First-principles data

ZnLi2GeSe4 (Pmn2_1, No. 31) by PBEsol => formation energy -0.7 eV per atom
NbW (Amm2), -0.8% uniaxial strain along [001] by MACE-MPA-0 (machine-learned potential) => volume 17 Å3/atom
orthorhombic CdP2, at 1 GPa by r2SCAN => volume 23 Å3/atom; vs expt.: CdP2 (Pna21) at ambient pressure: volume 23.07 Å³/atom (diffraction)
PdZrSc2 (P4/mmm, No. 123) by vdW-DF-cx => Debye temperature Θ_D from the average sound velocity 338.8 K